First-principles data

At the rev-vdW-DF2 level, cubic PbGe (F-43m) shows a bulk modulus K of 35 GPa.

According to DFT (PBE), CuAl2 (Fm-3m) (on the lattice of PtAl2) has a bulk modulus K of 63 GPa. As measured, unstrained CuAl2 (I4/mcm) has a bulk modulus of 113.4 GPa (4.2 K, ultrasonic pulse-echo).